First-principles data

* Ge11C (C2), Al substituting for Ge (site 6 of 6), 1 in 22: HSE06 calculated largest eigenvalue gap in the neighborhood of the Fermi level 0.454 eV, calculated gap between the highest occupied and lowest unoccupied levels 0.000 eV
* scheelite-type calcium molybdate (I4_1/a, No. 88), Co_Ca, Co doping level: 25%: B1WC calculated largest eigenvalue gap in the neighborhood of the Fermi level 3.764 eV, calculated gap between the highest occupied and lowest unoccupied levels 3.764 eV, total spin moment per cell 3 μB, largest local magnetic moment (spin contribution) 2.705 μB [measured: undoped CaMoO4 (I41/a): band gap = 3.87 eV (powder, optical band gap)]
* AcIrH6 (R-3m, No. 166), Zr_Ac, 1-in-4 replacement: PBEsol0 calculated largest eigenvalue gap in the neighborhood of the Fermi level 1.802 eV, calculated gap between the highest occupied and lowest unoccupied levels 0.000 eV, total spin moment per cell 1 μB, largest local magnetic moment (spin contribution) 0.623 μB
* RbMgIrCl6 (P312), neutral Kr interstitial, 27-atom cell: r2SCAN calculated largest eigenvalue gap in the neighborhood of the Fermi level 2.522 eV, calculated gap between the highest occupied and lowest unoccupied levels 2.522 eV
* SnPt3S2Se6, two-dimensional crystal: r2SCAN calculated largest eigenvalue gap in the neighborhood of the Fermi level 1.185 eV, calculated gap between the highest occupied and lowest unoccupied levels 1.185 eV
* Mg4HfSnO8 (F-43m, No. 216), neutral V_Mg, 28-atom supercell: mBJ calculated largest eigenvalue gap in the neighborhood of the Fermi level 2.059 eV, calculated gap between the highest occupied and lowest unoccupied levels 1.535 eV
* NbSe2Br2 (C2/m, No. 12), P_Se (site 1 of 2), 1-in-20 replacement: HSE06+SOC calculated largest eigenvalue gap in the neighborhood of the Fermi level 1.187 eV, calculated gap between the highest occupied and lowest unoccupied levels 1.187 eV, total spin moment per cell 0.998 μB, largest local magnetic moment (spin contribution) 0.377 μB, maximum absolute local orbital moment 0.000 μB
* MgCd5SeTe5 (Pm, No. 6), P_Se, 1-in-4 replacement: r2SCAN calculated largest eigenvalue gap in the neighborhood of the Fermi level 1.332 eV, calculated gap between the highest occupied and lowest unoccupied levels 0.000 eV